- AuCuSnBi in P3m1, under biaxial strain of +2% in the (11-20) plane: DFT (PBE) lowest zone-centre optic mode frequency (negative when imaginary) 64.70 cm⁻¹
- Al<sub>2</sub>AsSb in P-4m2: DFT (PBE) mean atomic volume 26.7 Å3/atom
- Ba2CrSn2O8 in P4bm: r2SCAN meta-GGA maximum local spin moment 1.980 μB
- PtFeNi6 in Fm-3m: LDA (VWN) N(E) within ~0.2 eV of E<sub>F</sub> 1.170 states/eV per atom, degree of spin polarisation around E<sub>F</sub> -66.43 %, maximum local spin moment 2.932 μB
- α-quartz silica in P3<sub>2</sub>21, under biaxial strain of +0.8% in the (0001) plane: DFT (PBE) lowest zone-centre optic mode frequency (negative when imaginary) 110.3 cm⁻¹, average high-frequency dielectric constant 2.401; vs measured: unstrained SiO2 (α-quartz, P3121): electronic permittivity = 2.4
- Ge4SSeTe2 in C2/m: DFT (PBE) (remark: doubtful: the gap is so narrow that the bands may be inverted) m<sub>h</sub>* (harmonic average over directions) 0.043 m_0
- h-boron nitride in P6<sub>3</sub>/mmc, +1% strain applied along the [11-20] axis: GFN1-xTB (tight binding) electron effective mass m* 0.72 m_0
- MgZnO2 in P-6m2, -1.5% biaxial strain in the (10-10) plane, other dimensions held: r2SCAN meta-GGA elastic strain energy 5.400 meV per atom, mean in-plane normal stress in the tension-positive convention -5.154 GPa
- BaAl<sub>2</sub>B<sub>2</sub>O<sub>7</sub> in R32, +3% (0001) biaxial strain, out-of-plane dimension fixed: DFT (PBEsol) ⟨d<sub>NN</sub>⟩ 1.589 Å, shortest O nearest-neighbour distance 1.388 Å, maximum distance from O to its first-shell neighbors 1.701 Å
- Zn2SeTe in P-4m2: DFT (PBEsol) mean atomic volume 25.1 Å3/atom
- InSbTe<sub>3</sub>, two-dimensional (2D) nanosheet, in-plane strain: -2%, biaxial: DFT (PBEsol) elastic strain energy 6.401 meV per atom, average in-plane stress σ<sub>2D</sub> (+ tensile, − compressive) -1.658 N/m
- germanium selenide in P6<sub>3</sub>/mmc: rev-vdW-DF2 N(E) within ~0.2 eV of E<sub>F</sub> 0.144 states/eV per atom, E − E<sub>rocksalt</sub> 71.99 meV per atom
- CaMg<sub>9</sub>Co<sub>2</sub> in P6/mmm, +1.6% strain applied along the [1-100] axis: DFT (PBEsol) N(E) within ~0.4 eV of E<sub>F</sub> 0.723 states/eV per atom, elastic strain energy 0.679 meV per atom, uniaxial stress σ (positive in tension) 0.555 GPa
- NaPb3 in Pm-3m: DFT (PBE) (remark: doubtful) ⟨v<sub>F</sub>⟩ 6.023 10⁵ m/s
- Cd4SSe2Te in Pm, +0.75% uniaxial strain along [010]: DFT (PBE) a-axis lattice constant 7.191 Å, lattice constant b 4.447 Å, c-axis length 7.612 Å, mass density 5.234 g/cm³, ⟨d<sub>NN</sub>⟩ 2.650 Å, shortest Te nearest-neighbour distance 2.804 Å
- Al<sub>4</sub>As<sub>3</sub>Sb in Cm: HSE06@PBE calculated minimum vertical band gap 1.774 eV
- YAlO3 in R-3c: DFT (PBE) mean atomic volume 10.4 Å3/atom; vs measured: YAlO3 (P63/mmc): volume = 12.34 Å³/atom (diffraction)
- Pt<sub>3</sub>S<sub>4</sub>Se<sub>2</sub> in P-3m1, under biaxial strain of -1.5% in the (0001) plane: rVV10 elastic strain energy 5.021 meV per atom, mean in-plane normal stress in the tension-positive convention -2.657 GPa
- Ba2HfTe4 in I4/mmm: r2SCAN meta-GGA (remark: doubtful: it includes the strain energy of another functional's geometry) formation energy from the elements -1.53 eV per atom
- AgNaO in P4/mmm: DFT (PBEsol) mean atomic volume 15.5 Å3/atom; vs measured: AgNaO (I-4m2): volume = 17.37 Å³/atom (diffraction)
- D03 Fe<sub>3</sub>Ga, alternating spin-up and spin-down (110) planes: TPSS magnetization M 0.00 μB/atom
- Al<sub>7</sub>PAs<sub>6</sub> in R3: DFT (PBEsol) incompressibility 74 GPa
- ReSSe in P6<sub>3</sub>mc: optB88-vdW mean atomic volume 19.4 Å3/atom
- magnesium chloride, two-dimensional (2D) nanosheet: WC calculated minimum vertical band gap 6.345 eV
- ScCuCo<sub>2</sub>S<sub>4</sub> in P4/mmm: SCAN magnetization M 0.40 μB/atom
- NaGa4 in I4/mmm, +1% uniaxial strain along [001]: PET-OMat-S (machine-learned potential) (remark: without LO-TO splitting) highest optical phonon frequency at Γ 222 cm⁻¹
- YSc4N5 in I4/m, -1% biaxial strain in the (110) plane: DFT (PBEsol) lowest zone-centre optic mode frequency (negative when imaginary) 188.0 cm⁻¹
- NiFe in R-3m, +1.5% (0001) biaxial strain, out-of-plane dimension fixed: DFT (PBE) (remark: doubtful) elastic strain energy 6.063 meV per atom
- B2 nitinol, under an applied pressure of 9 GPa: DFT (PBEsol) mean atomic volume 12.5 Å3/atom; vs measured: TiNi (P21/m) at ambient pressure: volume = 13.69 Å³/atom (diffraction)
- Cs2PbSe3 in C2/m: GLLB-SC (remark: doubtful) m<sub>h</sub>* (harmonic average over directions) 0.641 m_0
- wurtzite gallium nitride, under biaxial strain of -1.5% in the (0001) plane: Stillinger-Weber (force field) mean atomic volume 11.3 Å3/atom; vs measured: unstrained GaN (P63mc): volume = 11.52 Å³/atom (diffraction)
- AuAg<sub>2</sub>Sn in P-6m2: DFT (PBEsol) calculated electronic band gap 0.00 eV